Within HSE06@PBE, Mo3WS3Te5 (Pm, No. 6) (+0.8% biaxial strain parallel to (001)) is found to have a calculated band gap of 1.1 eV.

AlTiGd2O6 (P4/mmm, No. 123) was studied in SevenNet-l3i5 (machine-learned potential) (remark: without LO-TO splitting), where its highest zone-center phonon equals 781 cm-1.

Measurements on TaC (Fm-3m) find a volume of 11.04 Å³/atom (diffraction). TaC (P63/mmc, No. 194) (input structure: wurtzite (B4)) was studied in MACE-MPA-0 (machine-learned potential), where its volume equals 13 Å³/atom.

Pb2TeS (R-3m) (-1% uniaxial strain along [11-20]) was studied in MACE-MPA-0 (machine-learned potential), where its volume equals 31 Å³/atom.

TaWMoN3 (R3) was studied in DFT (PBE), where its volume equals 10 Å³/atom.

Within GFN1-xTB (tight binding), W3MoS8 (Imm2) (-2% uniaxial strain along [100]) (remark: doubtful) is found to have an electron effective mass of 1.20 m_e.

HfAl2SnO6 (P4/mmm, No. 123) was studied in DFT (PBE), where its lowest optical phonon at the zone centre (negative if imaginary) equals -217.6 cm⁻¹.

ZrCuTeO6 (P42nm, No. 102) was studied in DFT (PBEsol), where its magnetic moment equals 0.1 μB/atom.

TaFeLaNaO6 (F-43m, No. 216) was studied in PBEsol+U, where its calculated band gap equals 1.4 eV.

Within DFT (PBE), In3Al2As2Sb3 (Imm2) (-3% uniaxial strain along [001]) is found to have a lattice constant a of 4.482 Å, a lattice constant b of 4.500 Å, a lattice constant c of 30.49 Å, a density of 4.933 g/cm³, a mean distance to the nearest neighbour of 2.665 Å and a shortest distance from In to its first shell of neighbours of 2.688 Å.

TaSiC2 (R3m, No. 160) (-0.8% strain applied along the [1-100] axis) was studied in r2SCAN meta-GGA, where its density of states within about 0.2 eV of the Fermi level equals 0.365 states/eV per atom, its mean Fermi velocity equals 3.751 10⁵ m/s, its energy relative to the unstrained cell equals 0.918 meV/atom and its uniaxial stress, positive in tension equals -2.886 GPa.

A sheet of WMoTe4 was studied in DFT (PBEsol), where its ionization potential equals 4.9 eV.